First-principles data

Task: estimate the HSE06@PBE result for the (110) surface of Na2PtH6 (Fm-3m) (5.1 Å film).
Answer: valence band maximum below the vacuum level 6.84 eV

Task: estimate the LDA result for the neutral selenium self-interstitial in SnGeSSe (R3m) (28-atom host supercell, chemical potentials taken from the elemental phases).
Answer: formation enthalpy 2.10 eV

Task: estimate the PET-OMat-S+D3(BJ) (machine-learned potential) result for Sb₂Te₃ (R-3m).
Answer: formation energy from the elements -0.13 eV per atom
When it is measured, the formation enthalpy is -56.5 kJ/mol (rhombohedral, 298 K).

Q: What does LDA give for AgMgZn (Cmcm)?
A: The mean density of states in a window of roughly ±0.4 eV centred on EF is 0.270 states/eV per atom.

Q: What does HSEsol give for the (0001) surface of geikielite (MgTiO3) (R-3) (14.0 Å film)?
A: The calculated VBM–CBM gap is 3.74 eV.
Measurements on bulk MgTiO3 (R-3) find a band gap of 3.7 eV (298 K).

Task: estimate the PET-OMat-S (machine-learned potential) result for NbS (P-6m2).
Answer: formation energy from the elements -0.89 eV per atom

Task: estimate the LDA result for HfTiN₂(10-10) (P-3m1) (slab thickness = 7.9 Å).
Answer: mean density of states in a window of roughly ±0.2 eV centred on EF 0.403 states/eV per atom

Task: estimate the PET-OMat-S+D3(BJ) (machine-learned potential) result for CdCl₂ (R-3m).
Answer: formation energy from the elements -1.35 eV per atom
Experiment gives it a formation enthalpy of -389 kJ/mol, or -1.344 eV/atom (298 K).

Q: What does rev-vdW-DF2 give for a two-dimensional crystal of SnO (Pmn2₁) (layer count 3)?
A: The average nearest-neighbour interatomic distance is 2.148 Å, the out-of-plane distance between the outermost atoms is 14.50 Å and the average spacing between neighboring layers is 5.904 Å.

Q: What does LDA give for antimony on the lead site in TaPbS₂ (P6₃/mmc) (1/8 substitution)?
A: The mean density of states in a window of roughly ±0.4 eV centred on EF is 0.283 states/eV per atom.

Q: What does PBE give for a (110) film of InSb (about 9 Å thick)?
A: The valence band maximum below the vacuum level is 4.57 eV.

Task: estimate the r²SCAN result for zinc-blende AlP (F-43m).
Answer: calculated minimum vertical band gap 3.940 eV
As measured, it has a smallest direct gap of 3.62 eV.

Task: estimate the PBE result for rock-salt YAs(001) (Fm-3m) (slab thickness = 5.8 Å).
Answer: calculated VBM–CBM gap 0.00 eV

Q: What does PET-OMat-S (machine-learned potential) give for rhombohedral perovskite LaGaO₃?
A: The atomic volume is 12.2 Å^3/atom.
When it is measured, the volume is 11.91 Å³/atom (diffraction).

Q: What does PBE give for the (010) surface of Al5InP6 (Cm) (11.7 Å film)?
A: The calculated minimum vertical band gap is 1.647 eV.

Q: What does PBEsol give for Ge₃C(11-20) (P3m1) (slab thickness = 5.4 Å)?
A: The vacuum work function is 4.84 eV.

Task: estimate the HSEsol result for a two-dimensional crystal of In₂TeSe (remark: doubtful).
Answer: valence band maximum below the vacuum level 5.97 eV

Q: What does r²SCAN give for CdZnTe2 (P3m1)?
A: The formation energy from the elements is -0.54 eV per atom.

Q: What does PBEsol give for HfO2 (P42/nmc)?
A: The atomic volume is 10.8 Å^3/atom.
Experiment gives HfO2 (P21/c) a volume of 11.53 Å³/atom (diffraction).

Task: estimate the PBE result for a slab cut parallel to the (101) plane of Hf₂Ge (thickness of about 8 Å, with substitution of the outermost Hf by Al).
Answer: mean density of states in a window of roughly ±0.2 eV centred on EF 0.411 states/eV per atom

Q: What does r²SCAN give for Nb₃S₄(0001) (P6₃/m) (slab thickness = 6.7 Å)?
A: The surface formation energy is 1.12 J m⁻².

Task: estimate the LDA+U result for vanadium on the tungsten site in WS₃ (Pm-3m) (1/8 substitution) (remark: doubtful).
Answer: total magnetization of the cell 0.291 Bohr magnetons and maximum spin magnetic moment on a single atom 0.013 Bohr magnetons

Q: What does r²SCAN+rVV10 give for a sheet of Re3Se4Cl (P-1) (2 layers)?
A: The calculated minimum vertical band gap is 1.447 eV.

Q: What does PET-MAD-S 1.6 (machine-learned potential) give for ZrTiN₂ (R-3m)?
A: The formation energy from the elements is -1.93 eV per atom.